Within r2SCAN+rVV10, Ba2AgN (Cmcm, orthorhombic) is found to have an average volume per atom of 27.5 A^3/atom.
Within r2SCAN+U, Tl3PuCl6 (P21/c, monoclinic) is found to have an average volume per atom of 33.0 A^3/atom.
Within r2SCAN, NbMn (Pm-3m, cubic) is found to have an average volume per atom of 14.2 A^3/atom.
Within r2SCAN, NaMnZrS3 (Cmcm, orthorhombic) is found to have an average volume per atom of 20.5 A^3/atom.
Within r2SCAN, HgCd2 (I4/mmm) is found to have an average volume per atom of 22.8 A^3/atom.
Within r2SCAN, LaRhPdGe2 (P4/nmm, tetragonal) is found to have an average volume per atom of 19.1 A^3/atom.
Pd2ZnAl3 (P4/mmm, tetragonal) was studied in r2SCAN, where its average volume per atom equals 14.4 A^3/atom.
Within r2SCAN, La2MgPt4Zn3 (P-4m2, tetragonal) is found to have an average volume per atom of 19.6 A^3/atom.
Within r2SCAN, Sc2ZrRu2 (Cmmm, orthorhombic) is found to have an average volume per atom of 19.7 A^3/atom.
ordered Ba0.25Sr0.75 (P4/mmm, tetragonal) was studied in r2SCAN, where its average volume per atom equals 57.8 A^3/atom.
Y3Pt4 (R-3) was studied in r2SCAN, where its average volume per atom equals 20.5 A^3/atom.
LaNb2Os2 (I4/mmm, tetragonal) was studied in r2SCAN, where its average volume per atom equals 21.1 A^3/atom.
Within r2SCAN, LaRhPtP2 (P4/nmm, tetragonal) is found to have an average volume per atom of 17.6 A^3/atom.
Experiment gives K3BeF5 (P4/ncc) a volume of 15.38 Å³/atom (diffraction). Within r2SCAN, K3BeF5 (I4/mcm) is found to have an average volume per atom of 14.9 A^3/atom.
Sc6FeRu5 (Immm, orthorhombic) was studied in r2SCAN, where its average volume per atom equals 16.4 A^3/atom.
Within r2SCAN, Ti4Al2CN (P-3m1) is found to have an average volume per atom of 13.4 A^3/atom.
As measured, CsFeI4 (P21/c) has a volume of 43.56 Å³/atom (diffraction). CsFeI4 (Ccce, orthorhombic) was studied in r2SCAN+U+rVV10, where its average volume per atom equals 48.9 A^3/atom.
Within r2SCAN+U, Li3Sr2MoO6 (C2/m, monoclinic) is found to have an average volume per atom of 12.6 A^3/atom.
Within r2SCAN, Sr6MgSi2 (Immm, orthorhombic) is found to have an average volume per atom of 37.9 A^3/atom.
Within r2SCAN, Ba3Cu2Ag4 (C2/m, monoclinic) is found to have an average volume per atom of 28.1 A^3/atom.
CaAcOsO6 (P312, trigonal) was studied in r2SCAN, where its average volume per atom equals 15.3 A^3/atom.
Ba2Ca2Mg (I4/mmm) was studied in r2SCAN, where its average volume per atom equals 47.2 A^3/atom.
Measurements on Cs3AuO (P63/mmc) find a volume of 37.49 Å³/atom (diffraction). Within r2SCAN+rVV10, Cs3AuO (P63/mmc, hexagonal) is found to have an average volume per atom of 35.6 A^3/atom.
(HCl)2(SeCl4) (C2/c) was studied in r2SCAN+rVV10, where its average volume per atom equals 23.0 A^3/atom.
MgScAlO4 (R3m, rhombohedral) was studied in r2SCAN, where its average volume per atom equals 10.8 A^3/atom.
CoRh2F11 (Iba2, orthorhombic) was studied in r2SCAN+U+rVV10, where its average volume per atom equals 12.2 A^3/atom.
Within r2SCAN, Ba2VH6 (Fm-3m, cubic) is found to have an average volume per atom of 14.8 A^3/atom.
Mg5Sb4 (Cmce) was studied in r2SCAN, where its average volume per atom equals 24.9 A^3/atom.
Experiment gives MnRuAs (P-62m) a volume of 14.76 Å³/atom (diffraction). MnRuAs (Pnma, orthorhombic) was studied in r2SCAN, where its average volume per atom equals 15.0 A^3/atom.
Experiment gives RbPO3 (P21/c) a volume of 16.50 Å³/atom (diffraction). Within r2SCAN, RbPO3 (P21/c, monoclinic) is found to have an average volume per atom of 16.6 A^3/atom.
In experiments on Ru2FeSn (Fm-3m), the volume is 14.91 Å³/atom (diffraction). L21 Ru2FeSn was studied in r2SCAN, where its average volume per atom equals 14.8 A^3/atom.
Within r2SCAN, Ca3Cu8Ga (R3m) is found to have an average volume per atom of 15.9 A^3/atom.